Q: What does r2SCAN+rVV10 give for trigonal NaTl3(SeO3)2 in No. 164?
A: The atomic volume is 18 Å³/atom.

Q: What does r²SCAN give for elpasolite K2NaTiF6?
A: The crystal density is 3.00 g/cm3, the energy above the convex hull of competing phases is -36 meV per atom and the cohesion energy is 4.62 eV per atom.

Task: estimate the diffusion Monte Carlo on cohesion (with LDA's fixed nodes) result for Be3N2 in Ia-3.
Answer: atomisation energy per atom calculated with diffusion QMC 5.16 eV per atom

Q: What does r2SCAN with spin-orbit coupling in second variation give for L10 iron palladium in No. 123?
A: The r2SCAN orbital moment on the atom with the largest magnetic moment is 0.055 Bohr magnetons.

Task: estimate the r2SCAN+U result for rhombohedral Mn2FeRuO6 in No. 146.
Answer: calculated minimum vertical gap between the valence and conduction bands 0.59 eV

Task: estimate the DD-RSH-CAM with spin-orbit coupling result for trigonal Rb3KNa2P2 in No. 156.
Answer: calculated bandgap energy 1.3 eV

Q: What does HSE06 give for cubic KLiMgSi in No. 216?
A: The calculated minimum vertical gap between the valence and conduction bands is 1.35 eV.

Task: estimate the PBE result for orthorhombic GdRh3Si2 in No. 74.
Answer: atomic volume 16 Å³/atom

Q: What does r2SCAN+rVV10 give for tetragonal potassium uranate in No. 139?
A: The atomic volume is 18 Å³/atom.
When it is measured, the volume is 17.62 Å³/atom (diffraction).

Q: What does r²SCAN give for Fe2AsS3 in Pm?
A: The atomic volume is 14 Å³/atom.

Task: estimate the r2SCAN+rVV10 result for Mn5WTe8 in C2.
Answer: formation energy -0.2 eV per atom

Q: What does r²SCAN give for cubic TaMn2B in No. 225?
A: The atomic volume is 11 Å³/atom.